Calculations on Ba2Ti5O9 (Pmm2) with r2SCAN+U yield a max. atomic moment of 0.68 μB, a μ_0M_s of 0.00 T and an energy gain of the FM state over the most stable alternative spin configuration of -50 meV per magnetic atom. Experimentally, CuMnO2 (C2/m) has an ordered moment of 3.03 μB (for Mn, 4 K, neutron powder diffraction). With r2SCAN, we obtain for monoclinic CuMnO$_{2}$ a max. atomic moment of 3.26 μB, a μ_0M_s of 0.00 T and an energy gain of the FM state over the most stable alternative spin configuration of -49 meV per magnetic atom. With r2SCAN+U, we obtain for CaCu$_{3}$Sn$_{4}$O$_{12}$ (Im$\bar{3}$, cubic) a max. atomic moment of 0.70 μB, a μ_0M_s of 0.16 T and an energy gain of the FM state over the most stable alternative spin configuration of 1 meV per magnetic atom. Calculations on BaPbMnS4 (Fdd2) with r2SCAN+rVV10 yield a max. atomic moment of 4.12 μB, a μ_0M_s of 0.00 T and an energy gain of the FM state over the most stable alternative spin configuration of -18 meV per magnetic atom.